1. CuAlSiSe4 [No. 82]: r²SCAN volume 23 Å³/atom
2. Ti2CN [No. 166]: r²SCAN volume 10 Å³/atom
3. InS [R-3m]: r2SCAN+rVV10 volume 26 Å³/atom; vs experimental value: InS (Pnnm): volume 23.29 Å³/atom (diffraction)
4. Cs2TlNbS4 [C2/m]: r2SCAN+rVV10 volume 33 Å³/atom
5. betaI-Li2CoSiO4: r2SCAN+U volume 10 Å³/atom
6. magnesium gallium tin nitride MgGa2SnN4 [No. 121]: r²SCAN volume 13 Å³/atom
7. NaY(BH4)4 [No. 20]: r²SCAN volume 11 Å³/atom
8. magnesium mercury zinc sulfide MgHgZn2S4 [No. 121]: r²SCAN volume 22 Å³/atom
9. MgPt(BO3)2 [No. 148]: r²SCAN volume 9 Å³/atom
10. A15 Nb3Sn [No. 223]: r²SCAN volume 19 Å³/atom; vs experimental value: volume 18.64 Å³/atom (diffraction)
11. chromium vanadium sulfide CrVS3 [No. 11]: r²SCAN volume 17 Å³/atom
12. Cu2CoSiO5 [No. 12]: r2SCAN+U volume 11 Å³/atom
13. strontium zirconium oxide Sr4Zr4O11 [No. 6]: r²SCAN volume 15 Å³/atom
14. YBi(BO3)2 [No. 148]: r²SCAN volume 12 Å³/atom
15. AuOF [R-3]: r²SCAN volume 18 Å³/atom
16. magnesium chromium oxide MgCr2O4 [No. 63]: r2SCAN+U volume 9 Å³/atom; vs experimental value: MgCr2O4 (Fd-3m): volume 10.32 Å³/atom (293 K, diffraction)